First-principles data

When BaMgLi₂V₂O₈ (P3̄, #147) is calculated with r²SCAN, the E_f is -2.84 eV per atom.
We ran GGA-PBEsol on CaMg₄Ge₃ (P4/mmm, #123) and found that its E_f is -0.37 eV per atom.
We ran r²SCAN on PdCu₂Al (P4/mmm, #123) and found that its E_f is -0.41 eV per atom.
When Sn2GeSi9 (P3m1) is calculated with GGA-PBEsol, the E_f is 0.11 eV per atom.
When Sr₃ZnCuO₅ (Imm2, #44) is calculated with vdW-DF2, the E_f is -2.55 eV per atom.
When IrCu2Al (F-43m) is calculated with LDA, the E_f is -0.29 eV per atom.
We ran HSE on Cu2ZnSnS4 (P-42m) and found that its E_f is -0.59 eV per atom. In experiments on Cu2ZnSnS4 (I-4), the formation enthalpy is -468 kJ/mol (at 298 K, by reaction calorimetry from simple sulphides).
We ran GAM on Y2Se3 (C2/c) (remark: doubtful: it includes the strain energy of another functional's geometry) and found that its E_f is -1.41 eV per atom.
When AuCaBi (F-43m) is calculated with HSE, the E_f is -0.77 eV per atom.
When CdHg₂Zn₂Se₅ (I4̄m2, #119) is calculated with vdW-DF-cx, the E_f is -0.43 eV per atom.
When P₂Te₂S (R3̄m, #166) is calculated with HSE06+D3(BJ), the E_f is 0.10 eV per atom.
We ran vdW-DF2 on NiTaP₂ (P6₃/mmc, #194) and found that its E_f is -0.48 eV per atom.